Simulation summary

Cu2YBiO6 [R3] by PET-OMat-S (machine-learned potential) => lowest optical phonon frequency at Γ (imaginary shown as negative) 123.2 1/cm
Ag2HgO4 [I41/a] by N12 => formation energy per atom 0.0 eV atom⁻¹
L12-ordered Au3Cu, (110) in-plane biaxial strain of -1% by PET-MAD-S 1.6 (machine-learned potential) => volume 16 Å^3/atom; vs experimental value: unstrained Au3Cu (Pm-3m): volume = 15.76 Å³/atom (diffraction)
cinnabar-phase cadmium telluride by DFT-HSE06 (remark: without LO-TO splitting) => top zone-centre optical mode 161 1/cm; vs experimental value: CdTe (F-43m): highest zone-centre phonon = 141 cm⁻¹ (Raman scattering)
Cl5Cs2Ga [I4mm] by DFT-PBEsol => formation energy per atom -1.7 eV atom⁻¹
Ge3Mg2 [Pnnm] by DFT-HSE06 => calculated electronic band gap 0.0 eV
dihafnium sulfide [P6_3/mmc], (10-10) in-plane biaxial strain of -2.4% by DFT-PBEsol (remark: without LO-TO splitting) => top zone-centre optical mode 345 1/cm
Pt2Se6Ti [P-3m1], under 2 GPa by DFT-r2SCAN => calculated electronic band gap 0.0 eV
silver tetraiodozincate [I-4] by GFN1-xTB (tight binding) => hole eff. mass (directional harmonic avg.) 1.079 mₑ, isotropic shear modulus μ (Hill approximation) 7.25 GPa, VRH-averaged elastic modulus E 18.31 GPa, C11 21.06 GPa, C12 12.29 GPa
CaN2Zr [R-3m], under 4.5 GPa by DFT-r2SCAN => volume 13 Å^3/atom
Cd3Hg2Se5 [I-4m2] by PET-OMat-S (machine-learned potential) (remark: without LO-TO splitting) => top zone-centre optical mode 178 1/cm
Y3TaSe7 [Cmcm] by BEEF-vdW => formation energy per atom -1.4 eV atom⁻¹
CdI2-type silicon disulfide [P-3m1], sheared by +2.4% between the [11-20] and [0001] axes by PBEsol on HSE06 bands + SOC => isotropic average of the electron mobility at T = 300 K 97.81 cm²/Vs, hole mobility μh at 300 K (averaged over directions) 48.41 cm²/Vs
BVO [I4_1/a], using the YVO4 cell parameters by DFT-PBEsol (remark: without LO-TO splitting) => top zone-centre optical mode 839 1/cm; vs experimental value: unstrained BiVO4 (monoclinic, C2/c): highest zone-centre phonon = 825 cm⁻¹ (powder, Raman spectroscopy)
Cu2ScSi2 [Fmmm] by DFT-r2SCAN => lattice parameter along the a axis 5.380 Å, b lattice parameter 5.381 Å, cell parameter along the c axis 10.02 Å, mass density 5.228 g/cm³, mean nearest-neighbor separation 2.432 Å, mean interatomic distance between copper and its 4 nearest neighbouring atoms 2.342 Å
scheelite-type strontium tungstate, +1.5% axial strain along [110] at fixed cross-section by HSE06+BSE => binding energy of the lowest zero-momentum exciton 1.829 eV, energy of the first bright exciton 4.573 eV, refractive index at λ = 589 nm from the Bethe–Salpeter equation 1.940; vs experimental value: unstrained SrWO4 (I41/a): refractive index = 1.8719 (at 589 nm, along c)
BaMnN3 [Cmcm] by DFT (LDA) (remark: doubtful: the average over energy may be far from the value at the Fermi level itself, and can even change the other way) => near-Fermi-level density of states (DOS, window half-width ≈ 0.2 eV) 0.477 states/eV per atom
Mg4P2O [I4/mmm] by MS-PBEl => me* 0.32 mₑ
lithium peroxide [P-6m2], under 4 GPa by WC => volume 8 Å^3/atom; vs experimental value: LiO (P63/mmc) at ambient pressure: volume = 8.37 Å³/atom (diffraction)
B4Ni [R-3m], (0001) in-plane biaxial strain of -2% by DFT-HSE06 (remark: without LO-TO splitting) => top zone-centre optical mode 1006 1/cm
TiW2 [Cmmm] by r2SCAN+D3(BJ) => volume 16 Å^3/atom
Ba2Lu2O5 [P4/mmm], (001) in-plane biaxial strain of -1.5% by DFT-PBEsol (remark: without LO-TO splitting) => top zone-centre optical mode 710 1/cm
Zn2In3AlO8 [R-3m] by DFT-PBEsol => static dielectric constant ε0 12
Hf2O7Sc2 [C2/m] by GW (G₀W₀@r2SCAN) => calculated electronic band gap 6.2 eV
HfPt2Se8Sn [P2/m] by optB88-vdW => volume 24 Å^3/atom
IrPt10Rh [I4/mmm], (001) in-plane biaxial strain of +1.5% by mBEEF => near-Fermi-level density of states (DOS, window half-width ≈ 0.4 eV) 1.441 states/eV per atom
BiLaO2Se [P2_1/m], uniaxially strained by +1.5% along [001] by DD-r2SCANH => calculated direct band gap 3.737 eV
Pb4SeTe3 [P4/mmm], +1.5% biaxial strain in the (110) plane by r2SCAN+rVV10 => volume 34 Å^3/atom
KAgC2 [P4/mmm], -2.25% biaxial strain in the (110) plane by HISS => lowest optical phonon frequency at Γ (imaginary shown as negative) 69.44 1/cm
Mo2Se5Ta2Te3 [P3m1] by revTPSS => near-Fermi-level density of states (DOS, window half-width ≈ 0.4 eV) 0.426 states/eV per atom, maximum spin magnetic moment on a single atom 0.003 Bohr magnetons
GeRu4TiZn2 [P4/mmm] by DFT-HSE06 => volume 14 Å^3/atom
marcasite-type ruthenium diarsenide, uniaxially strained by +3% along [001] by PET-OMat-S+D3(BJ) (machine-learned potential) => strain energy 9.120 meV atom⁻¹, σ (uniaxial, tension positive) 5.634 GPa